formula & space group & system & method & remark & result & measured \\
\hline
ordered CdS0.25Te0.75 & Pm, No. 6 & - & DFT-PBEsol & - & mean radius of the first coordination shell around the cadmium site 3.021 angstrom & - \\
Co3 Fe3 Ni4 & P4mm, No. 99 & +2% uniaxial strain along [001] & MEAM (force field) & - & atomic volume 11.4 Å³/atom & - \\
ordered Ga0.25Al0.75As0.75P0.25 & R3m, No. 160 & - & DFT-r2SCAN & - & bulk modulus 79 GPa & - \\
BC8 elemental silicon & - & -2% biaxial strain in the (001) plane & DFT-PBE & - & atomic volume 17.9 Å³/atom & unstrained Si (Ia-3): volume 18.26 Å³/atom (diffraction) \\
As1 Rb1 Se1 Zn2 & I-4m2, No. 119 & - & DFT (LDA) & - & atomic volume 27.0 Å³/atom & - \\
MgSeO4 & Cmcm & on the lattice of MnSeO4 & DFT-HSE06 & - & calculated direct gap Eg,dir 5.114 eV & - \\
As1 Bi1 Lu2 & R-3m, No. 166 & - & DFT-PBEsol & - & N(E) within ~0.2 eV of EF 0.193 states/eV per atom; mean Fermi velocity ⟨vF⟩ 7.024 10⁵ m/s & - \\
Ga2 Hf1 Mn1 & Cmmm, No. 65 & - & PET-OMat-S (machine-learned potential) & - & enthalpy of formation -0.25 eV/atom & - \\
siderite (iron(II) carbonate) & R-3c, No. 167 & - & DFT-PBEsol & - & maximum local spin moment 3.587 Bohr magnetons & ordered moment 5 μB (calcite type, for Fe, neutron diffraction) \\
La1 O7 Sc1 Si2 & C2, No. 5 & - & r²SCAN0 & - & calculated direct gap Eg,dir 7.821 eV & - \\
ordered W0.5Mo0.5STe & P-6m2, No. 187 & -0.8% biaxial strain in the (10-10) plane & rev-vdW-DF2 & - & atomic volume 21.2 Å³/atom & - \\
Ga5AlP6 & Cm & +2.25% shear strain between [001] and [010] & DFT-PBEsol & - & strain energy Es 1.845 meV per atom; stress in shear 1.236 GPa & - \\
HfPbSe2Te2 & - & sheet & rSCAN & doubtful & workfunction 5.09 eV & - \\
Eu1 O6 Sr1 Zr2 & Cmmm, No. 65 & - & PBE+U & - & net magnetic moment μ 0.70 μ_B/atom & - \\
Cr1 Mo1 N2 & R-3m, No. 166 & - & SevenNet-l3i5 (machine-learned potential) & not the ground state; doubtful: it relaxed to a cell whose proportions differ from the given one's by over 8% & G_Hill 25.76 GPa; VRH Young's modulus 75.39 GPa; second-order elastic constant C11 450.6 GPa; second-order elastic constant C12 378.6 GPa; second-order elastic constant C13 299.8 GPa; second-order elastic constant C33 338.6 GPa & - \\
Ga3 S1 Te2 & P-3m1, No. 164 & P3m1 order with 17% unlike pairs & WC & doubtful: it includes the strain energy of another functional's geometry & E_rel (reference: P-3m1 ordering, 33% unlike pairs) -7.141 meV per atom & - \\
In3Ga3S2Se4 & - & sheet & HSE06@PBE & doubtful & electron affinity (EA) 3.86 eV & - \\
ordered Sn0.25Si0.75O2 & P3, No. 143 & on the lattice of GeSi3O8 & DFT-r2SCAN & - & mean nearest-neighbour distance 1.621 angstrom; ⟨dNN⟩ (Sn site, 4-fold coordination) 1.912 angstrom & - \\
Co1 Ni1 O2 & R-3m, No. 166 & -3.6% biaxial strain in the (0001) plane, other dimensions held & DFT-PBEsol & - & net magnetic moment μ 0.25 μ_B/atom & - \\
potarite (PdHg) & - & +1.5% biaxial strain in the (001) plane & WC & - & atomic volume 17.2 Å³/atom & unstrained PdHg (P4/mmm): volume 16.95 Å³/atom (diffraction) \\
Pb1 Se2 Te2 Zn3 & Cm, No. 8 & +2.4% biaxial strain in the (010) plane, other dimensions held & DFT-PBEsol & - & calculated bandgap 0.81 eV & - \\
ordered Ga0.75Al0.25P0.5As0.5 & Cm, No. 8 & - & PET-OMat-S (machine-learned potential) & - & atomic volume 22.2 Å³/atom & - \\
CuBiS2 & R3m & - & PET-OMat-S (machine-learned potential) & - & enthalpy of formation -0.12 eV/atom & CuBiS2 (Pnma): formation enthalpy -138.2 kJ/mol (298 K, EMF) \\
ordered Ga0.625Al0.375As0.5Sb0.5 & Cm, No. 8 & -1% uniaxial strain along [100] & SevenNet-l3i5 (machine-learned potential) & - & strain energy Es 0.585 meV per atom; σ (uniaxial, tension positive) -0.698 GPa & - \\